Computed values

Ru2ThGe2 [I4/mmm, #139], uniaxial [110] strain of +0.8% / DFT-r2SCAN / atomic volume 18.3 Å3/atom
W2TeO9 [Cmmm], at 10 GPa / PET-OMAD-S (machine-learned potential) / atomic volume 14.4 Å3/atom
CuCdCeO4 [I4mm, #107], uniaxial [110] strain of +1.5% / DFT-r2SCAN / atomic volume 12.6 Å3/atom
orthorhombic perovskite NbKO3 / MACE-MPA-0 (machine-learned potential) / atomic volume 13.7 Å3/atom; vs measured: volume = 12.94 Å³/atom (diffraction)
Al2TaZr3C2 [P3m1, #156], uniaxial [0001] strain of +0.75% / CHGNet 0.3.0 (machine-learned potential) / atomic volume 16.6 Å3/atom
ZnPtCd2 [P4/mmm, #123] / DFT-PBEsol / atomic volume 17.3 Å3/atom
ZnMg2O3 [P-3m1, #164], (0001) in-plane biaxial strain of +2.4% / MACE-MPA-0 (machine-learned potential) / atomic volume 10.2 Å3/atom
GeWS2Te2 [P3m1, #156] / rev-vdW-DF2 / atomic volume 22.6 Å3/atom
SnTi2Ba3O9 [P4/mmm, #123], (100) in-plane biaxial strain of +0.8% / SevenNet-l3i5 (machine-learned potential) / atomic volume 13.8 Å3/atom
ordered Zr0.5Hf0.5Se2 [P-4m2, #115] / PET-OMat-S (machine-learned potential) / atomic volume 24.4 Å3/atom
rock-salt TaC / DFT-r2SCAN / atomic volume 11.1 Å3/atom; vs measured: volume = 11.04 Å³/atom (diffraction)
ordered Sn0.2Ge0.1Si0.7 [R3m, #160], (0001) in-plane biaxial strain of -3% / GFN1-xTB (tight binding) / atomic volume 23.2 Å3/atom